{"compound": "wurtzite ZnO", "space_group": "P63mc", "system": "-1.5% biaxial strain in the (0001) plane", "method": "PET-MAD-S 1.6 (machine-learned potential)", "average volume per atom [Å³/atom]": 11.6, "measured": "unstrained ZnO (P63mc): volume = 11.90 Å³/atom (293 K, diffraction)"}
{"compound": "lithium nickel titanium sulfide Li2NiTiS4", "space_group": "P2/m, #10", "system": "+1% axial strain in the [001] direction", "method": "GGA-PBEsol", "lattice parameter a [angstrom]": 5.934, "b [angstrom]": 3.358, "lattice constant c [angstrom]": 6.136, "ρ_calc [g/cm^3]": 3.386, "average nearest-neighbour interatomic distance [angstrom]": 2.365, "shortest Li–X distance (X in the first shell) [angstrom]": 2.490}
{"compound": "TiWSi4", "space_group": "F222", "method": "GGA-PBEsol", "lattice parameter a [angstrom]": 4.654, "b [angstrom]": 8.193, "lattice constant c [angstrom]": 8.545, "ρ_calc [g/cm^3]": 7.014, "average nearest-neighbour interatomic distance [angstrom]": 2.508, "shortest Ti–X distance (X in the first shell) [angstrom]": 2.542}
{"compound": "Cr2AsBr2I", "space_group": "Pmm2, #25", "method": "PET-OMat-S (machine-learned potential)", "remark": "doubtful: it includes the strain energy of another functional's geometry", "ΔEf [eV per atom]": -0.37}
{"compound": "hexagonal Na3P", "space_group": "P6_3/mmc, #194", "method": "GGA-PBEsol", "elastic stiffness c33 [GPa]": 61.95, "elastic stiffness c44 [GPa]": 11.23, "polycrystalline Poisson's ratio ν (Hill average)": 0.253, "longitudinal sound speed in the polycrystalline material [km s⁻¹]": 5.081, "polycrystalline shear wave velocity [km s⁻¹]": 2.921, "elastic-constant Debye temperature TD [K]": 339.2}
{"compound": "gallium aluminum phosphide Ga3Al2P5", "space_group": "Cm, #8", "method": "DFT-LDA", "shortest P–X distance (X in the first shell) [angstrom]": 2.339, "distance from P to its farthest first-shell neighbor [angstrom]": 2.354}
{"compound": "Te", "space_group": "Pm-3m", "system": "+2% biaxial strain in the (001) plane", "method": "rSCAN", "average volume per atom [Å³/atom]": 33.3, "measured": "unstrained Te (P3121): volume = 33.94 Å³/atom (diffraction)"}
{"compound": "pre-perovskite TiPbO3", "system": "+1.2% equibiaxial strain in (001)", "method": "PW91", "theoretical smallest direct gap [eV]": 2.283}